First-principles data

r²SCAN predicts that hexagonal IrSc2SrO6 (No. 176) has a calculated bandgap of 0.6 eV.
r2SCAN0 predicts that orthorhombic LiCs2Cl3 (No. 62) (remark: the crystal is unstable) has a span of the voltage stability range referenced to Li of 4.13 V.
r²SCAN predicts that the (111) surface of Cs2CuSbCl6 (Fm-3m) has a specific surface energy of 0.1 J/m2.
r2SCAN+rVV10 predicts that monoclinic PO2 (No. 8) has a mass density of 2.81 g cm⁻³ and an E_coh of 5.06 eV/atom. When P2O4 (phase not stated) is measured, the density is 2.54 g/cm³ (molecular formula P4O8).
r²SCAN gives cubic Be11Ni2 (No. 217) a calculated bandgap of 0.0 eV.
r²SCAN predicts that tetragonal Cd2Hg(100) surface (No. 139) has an E_vac − E_F of 4.0 eV.
r2SCAN+rVV10 gives orthorhombic Ga2SeO5 (No. 71) a mass density of 5.52 g cm⁻³, an energy relative to competing phases of 288 meV/atom, an E_coh of 4.22 eV/atom and a density of states at the Fermi level of 0.13 per eV per atom.
r²SCAN predicts that PbAlF7 (Imma) has a heat of formation of -2.8 eV/atom.
r²SCAN gives rhombohedral NbRh2NaO6 (No. 148) (non-spin-polarized) a calculated bandgap of 0.8 eV.
r²SCAN predicts that ZrTi3CrMn3Fe4 (Pm) has a cell volume per atom of 14 A^3/atom.
PBEsol+DMFT at 600 K with a fixed double counting gives orthorhombic Fe2CsP4 (No. 70) (double counting: fixed, bands: pbesol, kelvin: 600) a magnetic-ion character at the poorer band edge in DMFT, set to 0 if gapless or if a wide band determines the gap of 0.00 %.
r²SCAN predicts that rhombohedral Al10Ga2O17 (No. 160) has a calculated bandgap of 4.6 eV.
r²SCAN gives monoclinic Cu2Nb2B (No. 8) a net magnetic moment μ of 0.0 μB/atom.
r²SCAN gives triclinic RuGdLa3I5 (No. 1) a G of 11 GPa and a Young's modulus (Y) of 27 GPa.
r²SCAN gives hexagonal GaInCr4C2 (No. 187) a heat of formation of -0.1 eV/atom.
r2SCAN+rVV10 gives orthorhombic SnTiSc2O6 (No. 73) a net magnetic moment μ of 0.0 μB/atom.
r²SCAN predicts that monoclinic MnCaGeO5 (No. 15) (remark: not an altermagnet) has a maximum spin polarization of the current over all directions of 0.00 %, a largest altermagnetic splitting between spin-up and spin-down bands of 0.00 eV and an average altermagnetic spin splitting of 0.000 eV.
r2SCAN+U, by a search for non-collinear orders predicts that rhombohedral BaFe4O12As2 (No. 160) has a M_tot (noncollinear) of 0.00 μB per formula unit.
r²SCAN predicts that tetragonal Fe9Si(102) surface (No. 123) has a specific surface energy of 2.4 J/m2.
r²SCAN predicts that rhombohedral AuFeSi2 (No. 166) has a mass density of 8.72 g cm⁻³, an energy relative to competing phases of 276 meV/atom, an E_coh of 4.29 eV/atom and a density of states at the Fermi level of 0.31 per eV per atom.
r²SCAN predicts that cubic VTlO3 (No. 221) has a largest local moment of 0.47 μB, a magnetic polarization J of 0.09 T, an absolute value of the spin polarization at E_F of 11 % and an energy of the lowest non-ferromagnetic order relative to the ferromagnetic state of 5 meV per magnetic atom.
r²SCAN gives rhombohedral RuMn3Si (No. 160) a volumetric strain ΔV/V_0 due to filling with N of 27.9 %, an avg. E_bind per interstitial N atom of 0.45 eV, a moles of N atoms taken up per mole of host formula units of 2 and an E_hull of the N-filled phase (that phase excluded from the hull) of 342 meV/atom.
r2SCAN+rVV10 predicts that monoclinic PtAg4Se3 (No. 14) has a cell volume per atom of 20 A^3/atom.
HSEsol gives AgCs2SbCl6 double perovskite (No. 225) a cell volume per atom of 30 A^3/atom. Measurements on AgCs2SbCl6 (Fm-3m) find a volume of 30.32 Å³/atom (213 K, diffraction).
r²SCAN gives orthorhombic BeMg2O3 (No. 36) a mass density of 3.00 g cm⁻³, an energy relative to competing phases of 109 meV/atom and an E_coh of 5.49 eV/atom.
r²SCAN gives BiAtO2 (R-3m) a heat of formation of -0.6 eV/atom.
r2SCAN+U gives orthorhombic FeMn2GeO6 (No. 33) a cell volume per atom of 11 A^3/atom.
r²SCAN gives orthorhombic Ti2Hf5B2 (No. 65) a net magnetic moment μ of 0.0 μB/atom.
r2SCAN+U+rVV10 predicts that monoclinic CuAgK4SiF12 (No. 10) has a G of 13 GPa and a Young's modulus (Y) of 36 GPa.
r2SCAN+U predicts that orthorhombic Ni2YF7 (No. 62) has a largest local moment of 1.75 μB, a magnetic polarization J of 0.00 T and an energy of the lowest non-ferromagnetic order relative to the ferromagnetic state of -12 meV per magnetic atom.
r²SCAN gives hexagonal SnRh4Te3 (No. 194) a G of 44 GPa and a Young's modulus (Y) of 119 GPa.
r²SCAN predicts that TiSi2N4 (C2/m) has a mass density of 3.26 g cm⁻³, an energy relative to competing phases of 105 meV/atom and an E_coh of 6.06 eV/atom.